{"formula": "stannite-type HgCu2SiTe4", "xc": "r2SCAN50", "calculated E_g^dir [eV]": 3.001}
{"formula": "C14H12F4At2N2", "sg": "P21/c", "xc": "HSE06+D3", "calculated E_g^dir [eV]": 4.154}
{"formula": "BaSr2Ti3O9", "sg": "P-3m1", "case": "+2.4% uniaxial strain along [11-20]", "xc": "HSE06", "calculated E_g^dir [eV]": 3.381}
{"formula": "C4S6", "sg": "P21/c", "case": "-3% biaxial strain parallel to (010), zero out-of-plane strain", "xc": "DD-RSH-CAM", "calculated E_g^dir [eV]": 3.105}
{"formula": "ordered In0.5Ga0.5Cl3", "sg": "C2", "case": "using the InAlCl6 cell parameters", "xc": "RS-DDH", "calculated E_g^dir [eV]": 6.414}
{"formula": "C6H8N2", "sg": "P21/c", "case": "under 4.5 GPa", "xc": "optB88-vdW", "calculated E_g^dir [eV]": 2.372}
{"formula": "CaO2", "sg": "I4/mmm", "xc": "DD-RSH-CAM", "calculated E_g^dir [eV]": 7.356}
{"formula": "BaP2HfO6", "sg": "R-3", "xc": "HSE06", "calculated E_g^dir [eV]": 3.829, "directionally averaged hole effective mass (harmonic mean) [m₀]": 0.787}
{"formula": "β-InSe", "sg": "P63/mmc", "case": "+1% equibiaxial strain in (0001)", "experiment": "unstrained InSe (P63/mmc): band gap 1.34 eV (12 K, photoluminescence)", "xc": "PBEsol0", "calculated E_g^dir [eV]": 1.450}
{"formula": "ZnNa4As2", "sg": "R-3m", "xc": "PBEsol+U", "calculated E_g^dir [eV]": 0.596}
{"formula": "SiH4", "sg": "C2/c", "xc": "HSE06+D3", "calculated E_g^dir [eV]": 7.987, "median optical transition energy [eV]": 10.05}
{"formula": "GaAgS2", "sg": "P3m1", "experiment": "GaAgS2 (chalcopyrite, I-42d): band gap 2.7 eV (298 K)", "xc": "B3LYP", "calculated E_g^dir [eV]": 2.440}
{"formula": "Pb4CaTe2Se3", "sg": "Cm", "xc": "HSE06", "calculated E_g^dir [eV]": 1.519}
{"formula": "C8H6S2", "sg": "P21/c", "case": "shear strain of +3.6% between the [001] and [010] directions", "xc": "rVV10", "calculated E_g^dir [eV]": 2.453}
{"formula": "GaSCl", "sg": "Amm2", "xc": "HSE06+D3", "calculated E_g^dir [eV]": 4.287}
{"formula": "N", "sg": "Immm", "case": "at 4.5 GPa", "experiment": "N2 (Pa-3): optical gap 8.5 eV (film, 6 K, VUV absorption)", "xc": "HSE06+D3", "calculated E_g^dir [eV]": 9.204, "median optical transition energy [eV]": 13.29}
{"formula": "NiZnGe6N6", "sg": "Fm-3m", "xc": "PBEsol", "remark": "doubtful: the gap is so narrow that the bands may be crossed or inverted", "calculated E_g^dir [eV]": 0.162}
{"formula": "BiF3", "sg": "P63/mmc", "case": "at 7.5 GPa", "xc": "HSE06", "calculated E_g^dir [eV]": 7.007, "median optical transition energy [eV]": 9.867}
{"formula": "Ca4Zr3O10", "sg": "I4/mmm", "xc": "SCAN0", "calculated E_g^dir [eV]": 6.316}
{"formula": "C56H62Ge2", "sg": "P-1", "xc": "HSE06+D3(BJ)", "calculated E_g^dir [eV]": 1.895}
{"formula": "ordered Sr0.5Ca0.5Bi2O4", "sg": "Cm", "xc": "LDA", "calculated E_g^dir [eV]": 2.695}
{"formula": "half-Heusler ZrNiSn", "sg": "F-43m", "experiment": "smallest direct gap 1.0 eV (half-Heusler, single crystal, optical reflectivity with Kramers-Kronig analysis)", "xc": "GW (G₀W₀@PBE)", "calculated E_g^dir [eV]": 1.623}
{"formula": "cubic Hf3N4", "experiment": "band gap 2.05 eV (soft X-ray absorption and emission spectroscopy)", "xc": "HSE06", "calculated E_g^dir [eV]": 1.953, "directionally averaged hole effective mass (harmonic mean) [m₀]": 0.483}
{"formula": "LiLa2AuO2Te2", "sg": "P-4m2", "xc": "GW (G₀W₀@HSE06)", "calculated E_g^dir [eV]": 2.630}